First-principles data

Q: What does DFT (PBE) give for ordered NbAs₀.₅P₀.₅ in Cm, no. 8?
A: The atomic volume is 16.8 A^3/atom.

In experiments on Cu2Sb (P4/nmm), the volume is 16.28 Å³/atom (diffraction).
Task: estimate the DFT (PBEsol) result for Cu2Sb in P4/nmm.
Answer: atomic volume 15.8 A^3/atom

Q: What does PET-OMat-S (machine-learned potential) give for CdMnO₂ in Cm, no. 8?
A: The atomic volume is 15.6 A^3/atom.

Q: What does revPBE give for LiScSe2 in R3m?
A: The atomic volume is 28.2 A^3/atom.

Q: What does PW91 give for ordered Sn₀.₂₅Ge₀.₇₅O₂ in C2, no. 5?
A: The atomic volume is 15.1 A^3/atom.

Q: What does DFT (PBEsol) give for Hf2TiC3 in Immm?
A: The atomic volume is 11.5 A^3/atom.

Q: What does SevenNet-0 (machine-learned potential) give for In₃La in Pm3̄m, no. 221?
A: The atomic volume is 27.6 A^3/atom.

Q: What does PBE+D3(BJ) give for AlS₂Se₂V in Pm, no. 6?
A: The atomic volume is 19.0 A^3/atom.

Q: What does rev-vdW-DF2 give for BiGeSbTe₄ in R3m, no. 160?
A: The atomic volume is 31.7 A^3/atom.

Task: estimate the rev-vdW-DF2 result for WMo3S2Te6 in Pm.
Answer: atomic volume 23.6 A^3/atom

Task: estimate the DFT (PBE) result for Al₂As₃Ga in Imm2, no. 44.
Answer: atomic volume 23.8 A^3/atom

Q: What does DFT (r2SCAN) give for GeLuO₇ScSi in P1, no. 1?
A: The atomic volume is 12.5 A^3/atom.

Q: What does DFT (PBE) give for ordered Cd₀.₂₅Hg₀.₂₅Mg₀.₃₇₅Zn₀.₁₂₅Se in Cm, no. 8?
A: The atomic volume is 28.0 A^3/atom.

Task: estimate the SevenNet-0 (machine-learned potential) result for CGeSn₂ in R3m, no. 160 (remark: doubtful: it relaxed to a cell whose proportions differ from the given one's by over 8%).
Answer: atomic volume 21.6 A^3/atom

Task: estimate the SevenNet-l3i5 (machine-learned potential) result for C₂VWZr in R3m, no. 160.
Answer: atomic volume 12.5 A^3/atom

Task: estimate the DFT (PBE) result for N₃Sc₂Y in P3̄m1, no. 164.
Answer: atomic volume 12.6 A^3/atom